Simulation summary

Experiment gives BaSnO3 (Pm-3m) a static permittivity of 18 (298 K, at 2.5 MHz). When cubic BaSnO3 (space group Pm-3m) is calculated with HSE, the static dielectric constant is 19.4.

In the lab, AgGaSe2 (I-42d) shows a band gap of 1.79 eV. When chalcopyrite AgGaSe₂ (space group I4̄2d) (structure relaxed at the r²SCAN level) is calculated with mBJ, the calculated Eg (direct) is 1.56 eV.

In experiments on B3 Ba5 F1 O9 (Pnma), the volume is 16.12 Å³/atom (293 K, diffraction). We ran vdW-DF3-opt2 on orthorhombic B3 Ba5 F1 O9 (space group Pnma) and found that its atomic volume is 15.9 Å3/atom.

When tetragonal Ag1 Zr2 (space group I4/mmm) is calculated with GGA-PBE, the formation energy from the elements is -0.12 eV per atom.

Measurements on SrWO4 (I41/a) find a static permittivity of 8.1 (scheelite, ceramic, at microwave frequency). We ran r2SCAN0 on scheelite SrWO4 (space group I41/a) and found that its static dielectric constant is 8.3.

As measured, HoNiSb (F-43m) has a band gap of 0.15 eV (thermal activation gap). When half-Heusler HoNiSb (structure relaxed at the r²SCAN level) is calculated with HISS (remark: 4f levels left out), the calculated band gap is 0.43 eV.

Measurements on CaMgSi2O6 (C2/c) find a volume of 10.98 Å³/atom (diffraction). We ran rev-vdW-DF2 on diopside (CaMgSi2O6) (space group C2/c) and found that its atomic volume is 11.1 Å3/atom.

Experiment gives CdO (Fm-3m) a zone-centre LO phonon of 527 cm⁻¹ (cubic). We ran BLYP on monteponite (CdO) (remark: the same as its TO mode, since it is a metal in this method) and found that its long-wavelength LO phonon frequency ωLO is 204 cm⁻¹.